Simulation summary

evGW@r2SCAN predicts that In2Ga2B4AsP7 (P1) (P1 ordered phase, 17% dissimilar pairs) (remark: doubtful: a label or description may not fit the structure that was computed) has a calculated smallest valence-to-conduction band gap at the same k-point of 1.035 eV.
HSE predicts that LiHfPtGa (F-43m) has a calculated smallest valence-to-conduction band gap at the same k-point of 2.596 eV, a hole eff. mass (directional harmonic avg.) of 0.539 m_0 and a median photon energy of the optical transitions of 4.094 eV.
MN15-L gives RbCuF6 (R-3) a calculated smallest valence-to-conduction band gap at the same k-point of 1.731 eV.
rSCAN gives Ti4IrRh3As4 (P-43m) a calculated smallest valence-to-conduction band gap at the same k-point of 1.046 eV.
GGA-PBEsol predicts that CsPbH (P21/m) (on the lattice of CsSnH) has a calculated smallest valence-to-conduction band gap at the same k-point of 0.514 eV.
r2SCAN0 gives RbAlS2 (Ama2) a calculated smallest valence-to-conduction band gap at the same k-point of 5.250 eV and a median photon energy of the optical transitions of 9.273 eV.
QSGW predicts that ilmenite-type ZnSnO3 (at 10 GPa) has a calculated smallest valence-to-conduction band gap at the same k-point of 5.029 eV. Experiment gives ZnSnO3 (R-3) at ambient pressure a band gap of 3.7 eV (powder, optical absorption).
GW (G0W0 from r2SCAN) predicts that BaSbS2F (P21/c) has a calculated smallest valence-to-conduction band gap at the same k-point of 3.234 eV.